First-principles data

Q: What does PBE+D3 give for Ge1 Te4 Zr1 (Cmc21)?
A: The atomic volume is 28.3 Å3/atom.
In experiments on it, the volume is 29.04 Å³/atom (150 K, diffraction).

Task: estimate the optB88-vdW result for c-boron nitride.
Answer: atomic volume 6.0 Å3/atom
In experiments on it, the volume is 5.91 Å³/atom (diffraction).